DFT results

We ran LDA on Co2Si [Pnma] (compare: mixture) and found that its volume in LDA is 9.98 Å³ per atom, its formation energy in LDA is -0.584 eV per atom and its largest moment on an atom in LDA is 0.19 μB. When it is measured, the volume is 10.89 Å³/atom (diffraction) and the formation enthalpy is -123 kJ/mol (give or take 0.021, at 298 K, by Knudsen effusion mass spectrometry).
We ran LDA on Hf2MnIn [P4/mmm] (compare: mixture) and found that its volume in LDA is 17.63 Å³ per atom, its formation energy in LDA is -0.217 eV per atom and its largest moment on an atom in LDA is 0.00 μB.